Calculated properties

ZnSnSb2 (P-4m2) by r²SCAN+rVV10 -> incompressibility 50 GPa; vs lab value: ZnSnSb2 (I-42d): bulk modulus = 52.6 GPa (polycrystal, from pulse-echo speeds of sound extrapolated to zero porosity)
Cr2ReC (R-3m) by r2SCAN -> incompressibility 272 GPa
phosphorus pentasulfide (Cc) by r²SCAN+D4 -> incompressibility 6 GPa
ZnCu2FeCa2As4 (P3m1) by r2SCAN -> incompressibility 69 GPa
V2MnO5 (C2/c) by r²SCAN+U -> incompressibility 124 GPa
cubic hafnium(IV) nitride (I-43d) by r2SCAN -> incompressibility 216 GPa; vs lab value: bulk modulus = 227 GPa (cubic (c-Hf3N4))
ordered Hg0.25Zn0.75S (Pmn21) by r2SCAN -> incompressibility 73 GPa
Mn4NH3 (Pm-3m) by r2SCAN -> incompressibility 110 GPa
Ag2SrF4 (I4/mmm) by r2SCAN -> incompressibility 75 GPa
NbCo2N2 (C2/m) by r²SCAN+rVV10 -> incompressibility 250 GPa
Ti6ZnN4 (Cmcm) by r2SCAN -> incompressibility 215 GPa
TaIrNiTe2 (Pnma) by r²SCAN+rVV10 -> incompressibility 58 GPa
VNb2S4 (Pbcn) by r²SCAN+rVV10 -> incompressibility 105 GPa
FeMnZr (P3m1) by r2SCAN -> incompressibility 93 GPa
Co4ThLaB4 (F222) by r2SCAN -> incompressibility 180 GPa
VNb16TiCr2O14 (P4/mmm) by PBEsol -> incompressibility 243 GPa